r2SCAN predicts that trigonal SrRuIrO6 (strontium ruthenium iridium oxide) in No. 149 has a density of states effective mass for electrons of 5.0 m₀, an effective density of states for electrons at T = 300 K of 2.8e+20 per cm³, an energy difference from the first conduction band to the next with the same spin of 0.00 eV, a hole effective mass of 21 m₀, a m_dh* of 21 m₀ and a hole effective density of states (Nv) at 300 K of 2.4e+21 per cm³.
r2SCAN gives monoclinic Sr-Mg-In compound Sr3Mg2In4 in No. 12 an E_f of -0.46 eV/atom.
r²SCAN+rVV10 predicts that the Mössbauer signal from 189Os nuclei in monoclinic Tl2OsI2Br4 in No. 12 has a δ(Os) relative to the ¹⁸⁹Ir source of 1.03 mm/s.
r²SCAN+U predicts that rhombohedral La2CoFeO6 (lanthanum cobalt iron oxide) in No. 148 has a density of states effective mass for electrons of 2.6 m₀, an effective density of states for electrons at T = 300 K of 1e+20 per cm³, an energy difference from the first conduction band to the next with the same spin of 0.00 eV, an energy distance to the bottom of the conduction band of opposite spin of 0.24 eV, a hole effective mass of 1.0 m₀ and a m_dh* of 2.6 m₀.
r2SCAN predicts that tetragonal Ir-Au-In compound IrAuIn4 in No. 123 has an avg. Bader vol. (Ir) of 25.6 Å³, an avg. Bader vol. (Au) of 26.6 Å³ and an avg. Bader vol. (In) of 20.5 Å³.
r²SCAN+rVV10 predicts that orthorhombic Cu2GeTe3 in No. 43 has a 3d orbital population per Cu atom (occupied states) of 9.8, an occupied Cu 3d band center relative to the Fermi level of -2.81 eV, a 4s orbital population per Ge atom (occupied states) of 1.5, an occupied Ge 4s band center relative to the Fermi level of -9.75 eV, a 4p orbital population per Ge atom (occupied states) of 2.4 and a 5s orbital population per Te atom (occupied states) of 1.8.
r²SCAN+U shifted to the HSE06 gap gives Ce5Ta2O12 in C2/m a photon energy at which the direct absorption coefficient reaches 10 μm⁻¹ of 1.84 eV and an ideal solar cell efficiency for a 0.5 μm thick absorber with direct absorption only of 21.6 %.
r2SCAN predicts that triclinic Ca2ZrTiSi2O10 in No. 2 has a closest Si–O contact distance of 1.63 Å, a closest Ti–O contact distance of 1.85 Å, a closest Zr–O contact distance of 2.03 Å and a closest Ca–O contact distance of 2.26 Å.
r²SCAN + spin-orbit coupling predicts that Rb2KInBr4 in P2/m has a r²SCAN bandgap including SOC of 3.35 eV.
r²SCAN+U+rVV10 shifted to the HSE06 gap predicts that monoclinic MnGa2I8 (manganese gallium iodide) in No. 12 has a n_∞ of 2.12, a high-frequency relative permittivity of 4.50, a real refractive index (589 nm) of 2.22, a birefringence Δn at long wavelengths of 0.104, a Δn at 589 nm of 0.128 and a reciprocal dispersive power of 13.
r²SCAN shifted to the HSE06 gap predicts that monoclinic Er5O4(SeO3)2Cl3 in No. 12 (remark: 4f levels left out) has a photon energy at which the direct absorption coefficient reaches 1 μm⁻¹ of 5.75 eV, a calculated onset energy in excess of the band gap E_g of 0.34 eV, a photon energy at which the direct absorption coefficient reaches 10 μm⁻¹ of 5.92 eV, a direct-transition absorption coefficient α(589 nm) of 0.00 per μm and an ideal solar cell efficiency for a 0.5 μm thick absorber with direct absorption only of 0.0 %.
r²SCAN+rVV10 predicts that C8H8N2O4S2 in P21/c has a mean atomic volume of 10.5 Å3/atom. In the lab, it shows a volume of 11.02 Å³/atom (293 K, diffraction).
r2SCAN gives tetragonal Sc-Pd-Au compound ScPd2Au in No. 123 an ε_1 at 633 nm of 13 and an imaginary permittivity ε″ at 633 nm of 37.
r2SCAN gives the 119Sn Mössbauer spectrum of Li2Sc2IrPdSn2 in P-4m2 a δ_IS (Sn, rel. to CaSnO3 or SnO2) of 1.42 mm/s, a QS(Sn) of -0.08 mm/s, a V_zz at the Sn nucleus of 0.89 ×10²¹ V/m² and an asymmetry parameter of the electric field gradient at Sn of 0.83.
r2SCAN gives La2Al2Ge3 in C2/m an unscreened Drude ħω_p of 2.41 eV, a lowest bare plasma energy over all polarisations of 2.03 eV, a lowest plasmon frequency of 14.00 eV, an absorptance averaged over the solar spectrum in the opaque limit of 52 %, a visible light transmittance of a 10 nm film of 25 % and a hyperbolic spectral bandwidth Δ(ħω) of 0.00 eV.
r2SCAN predicts that monoclinic Mg-Ag-Ga compound Mg3Ag2Ga4 in No. 12 has a hyperbolic spectral bandwidth Δ(ħω) of 0.00 eV and a ⟨ε_2^inter⟩ (800–2500 nm) of 52.
r2SCAN predicts that FeCoIrAl in F-43m (remark: metallic, and in good metals electrons carry most of the heat) has a bulk-to-shear modulus ratio of 2.19, a longitudinal wave velocity of 5.68 km/s, a shear wave velocity of 3.03 km/s, a v_m of 3.38 km/s, a Debye temperature (Θ_D) of 432 K and a minimal lattice thermal conductivity (k_min) of 1.2 W m⁻¹ K⁻¹.
r²SCAN+rVV10 gives orthorhombic CsCeZnTe3 (cesium cerium zinc telluride) in No. 63 a density of states effective mass for electrons of 18 m₀, an effective density of states for electrons at T = 300 K of 1.9e+21 per cm³, an energy difference from the first conduction band to the next with the same spin of 0.00 eV, a m_dh* of 29 m₀, a hole effective density of states (Nv) at 300 K of 3.8e+21 per cm³ and an energy separation to the next valence band of the same spin of 0.00 eV.
r²SCAN+rVV10 gives triclinic ICl2 in No. 1 a 5p orbital population per I atom (occupied states) of 4.4, a barycentre of the filled part of the I 5p band referenced to the valence band edge E_v of -2.48 eV, a 3p orbital population per Cl atom (occupied states) of 5.3 and a barycentre of the filled part of the Cl 3p band referenced to the valence band edge E_v of -2.46 eV.
r2SCAN gives orthorhombic Co-Ni-Zn compound CoNi2Zn in No. 65 a Co 3d partial density of states at the Fermi level per eV per Co atom of 0.98, a Ni 3d partial density of states at the Fermi level per eV per Ni atom of 0.63 and a Zn 3d partial density of states at the Fermi level per eV per Zn atom of 0.011.
r2SCAN predicts that Ta2RuPt6 in C2/m has a magnitude of C_Q(Ru) of 58.0 MHz and a highest NQR transition frequency for Ru of 17.0 MHz.
r2SCAN gives monoclinic Ba-Pt-Ag compound Ba6PtAg2 in No. 14 a calculated band-gap energy of 0.00 eV.
r²SCAN+rVV10 gives Tl3Ac2PuS6 in C2/m an E_hull of 38 meV per atom, a cohesive energy (E_coh) of 4.72 eV/atom, a density ρ of 7.05 g/cm^3 and a formation energy per atom including spin-orbit coupling of -1.600 eV/atom.
HSE06 predicts that monoclinic ZnCr2O7 (zinc chromium oxide) in No. 4 has a calculated band-gap energy of 3.90 eV.
r2SCAN predicts that orthorhombic MgZn3O4 (magnesium zinc oxide) in No. 31 has a second-order elastic constant C11 of 207 GPa, a second-order elastic constant C12 of 121 GPa, a second-order elastic constant C13 of 107 GPa, a second-order elastic constant C22 of 206 GPa, a second-order elastic constant C23 of 107 GPa and a second-order elastic constant C33 of 204 GPa.
HSE06 gives monoclinic LaAg3F6 (lanthanum silver fluoride) in No. 14 a calculated minimum vertical gap between the valence and conduction bands of 3.19 eV and a calculated band gap in the presence of spin-orbit coupling of 3.08 eV.
r²SCAN+rVV10 predicts that orthorhombic Ba2In5P5 (barium indium phosphide) in No. 62 has a G-modulus of 32.5 GPa, an E-modulus of 80.9 GPa, a ν of 0.25, a density ρ of 5.27 g/cm^3, a bulk modulus under hydrostatic loading of 52.6 GPa and an elastic anisotropy index Aᵁ of 0.16.
r²SCAN+U gives monoclinic NiFe2(PO4)2 in No. 4 a magnetic moment of 0.00 μB/atom.
r²SCAN+rVV10 predicts that rhombohedral Tb7MnI12 (terbium manganese iodide) in No. 148 has a m* of holes parallel to the (001) plane of 3.2 m₀ and a hole effective mass along [001] of 4.0 m₀.
r2SCAN gives BaCa2OsO6(O2) in P-1 a mean atomic volume of 13.1 Å3/atom.
r2SCAN predicts that orthorhombic Rb2PdRh2S4 (rubidium palladium rhodium sulfide) in No. 69 has a 4p orbital population per Rb atom (occupied states) of 6.0, a barycentre of the filled part of the Rb 4p band referenced to the valence band edge E_v of -11.55 eV, a 4d orbital population per Pd atom (occupied states) of 8.9, a barycentre of the filled part of the Pd 4d band referenced to the valence band edge E_v of -3.24 eV, a 4d orbital population per Rh atom (occupied states) of 8.0 and a barycentre of the filled part of the Rh 4d band referenced to the valence band edge E_v of -2.42 eV.
r²SCAN+rVV10 predicts that MgPaBr6 in C2/m has an electron effective mass along [101] of 3.4 m₀ and an electron effective mass along [10−1] of 35 m₀.